First-principles data

* MgVO3 [Cmcm], antimony incorporated on the magnesium sublattice, substituted fraction x = 1/6: r²SCAN total magnetic moment per cell 7 μ_B, max. atomic spin moment ms 1.514 μ_B
* Ba3Au4 [Immm], (100) surface, 10.9 Å film: LDA (remark: doubtful: it includes the strain energy of another functional's geometry) E_surf 1.03 J/m²
* HfPo [Fm-3m], (001) surface, 8.9 Å film: r²SCAN average nearest-neighbor distance ⟨dNN⟩ 2.883 Å, film thickness t from the outermost nuclear positions 6.804 Å, shortest nearest-neighbor distance 2.710 Å
* VIrAl2 [Fm-3m], (110) surface, 8.5 Å thick film: GGA-PBEsol DOS near EF (about ±0.2 eV) 0.718 states/eV per atom, degree of spin polarisation around EF 58.97 %, max. atomic spin moment ms 2.144 μ_B, spin-orbit-induced magnetic anisotropy energy (positive for an easy axis) -0.325 meV per atom, E_MCA/A of the film (> 0 for easy axis) -3.229 mJ/m², orbital magnetic moment of the most magnetic element 0.032 μ_B
* NaBrF2 [P63/mmc], tellurium incorporated on the bromine sublattice, substituted fraction x = 1/8: GGA-PBEsol (remark: doubtful: the cell's symmetry or starting geometry may have kept it from a lower structure) substitutional energy 0.45 eV
* NbMo7 [R-3m], neutral molybdenum-site vacancy (site 3 of 3), 32 atoms/cell: r²SCAN DOS near EF (about ±0.4 eV) 0.589 states/eV per atom
* Ta2Cr2O11 [R-3m], sulfur incorporated on the oxygen sublattice (site 3 of 3), substituted fraction x = 1/22: r²SCAN+rVV10 calculated width of the largest electronic gap close to EF 1.298 eV, calculated E_gap (HOMO-LUMO) 1.298 eV
* HfFePtAl [F-43m], (110) surface, 4.4 Å thick film: r²SCAN magnetic moment 0.37 μ_B/atom
* YScAg4 [Cmmm], (100) surface, 10.2 Å film: rev-vdW-DF2 WF 3.96 eV
* CdZnSeTe [Cc], (010) surface, 8.6 Å thick film: optB88-vdW (remark: doubtful: it includes the strain energy of another functional's geometry) E_surf 0.42 J/m²
* Ti5Ta [P2/m]: vdW-DF2 atomic volume 18.2 A^3/atom
* BaCu2Al3 [P6/mmm], Li substituting for Cu, 1 in 12: r²SCAN DOS near EF (about ±0.4 eV) 0.338 states/eV per atom
* Li2O [Fm-3m], potassium incorporated on the lithium sublattice, substituted fraction x = 1/32: GGA-PBEsol calculated width of the largest electronic gap close to EF 4.918 eV, calculated E_gap (HOMO-LUMO) 4.918 eV [observed: undoped Li2O (Fm-3m): band gap = 8.0 eV]
* Sr2NF [Fd-3m], (001) surface, 5.3 Å thick film: GGA-PBEsol calculated VBM–CBM gap 0.69 eV
* Na3BaSr2AsSb2 [Amm2]: PET-MAD-S 1.6 (machine-learned potential) compression modulus 30 GPa
* YGe [Pnma], indium incorporated on the germanium sublattice, substituted fraction x = 1/16: r²SCAN DOS near EF (about ±0.4 eV) 0.459 states/eV per atom
* BaMgAgGe2 [I-4m2], zinc incorporated on the germanium sublattice, substituted fraction x = 1/18: optB88-vdW (remark: doubtful: it includes the strain energy of another functional's geometry) substitutional energy 0.29 eV
* MoAl [P4/nmm], (100) surface, 4.8 Å thick film: SOGGA DOS near EF (about ±0.2 eV) 0.847 states/eV per atom
* BaPd2SnSb [P4/nmm], (100) surface, 4.7 Å thick film: PBEsol+DMFT max. long-lived d moment (PM state) 0.023 μ_B, largest instantaneous d-electron local moment 0.648 μ_B, mass enhancement m*/m 1.009
* AuAg2 [Immm], copper incorporated on the gold sublattice, substituted fraction x = 1/9: GGA-PBEsol DOS near EF (about ±0.4 eV) 0.271 states/eV per atom
* Sn7Ge4Si [P3m1], neutral Sn vacancy (site 7 of 7), 36-atom cell: GGA-PBEsol DOS near EF (about ±0.4 eV) 0.304 states/eV per atom
* CaCu2P2 [I4/mmm], neutral copper-site vacancy, 25-atom host supercell, chemical potentials taken from the elemental phases: r²SCAN defect formation enthalpy ΔHf -0.26 eV
* Y2CuO4 [Cmce], (110) surface, 7.4 Å film: GGA-PBEsol E_surf 1.62 J/m²
* Ba2HgS3 [Pnma], neutral sulfur-site vacancy (site 2 of 3), 48-atom host supercell, chemical potentials taken from the elemental phases: r²SCAN defect formation enthalpy ΔHf 2.08 eV